* ThCr2Si2-type BaPd$_{2}$As$_{2}$ (I4/mmm): HSE06+D3 Debye temperature 295 K [experiment: BaPd2As2 (ThCr2Si2-type tetragonal, I4/mmm): Debye temperature = 137 K (single crystal, calorimetric, specific heat)]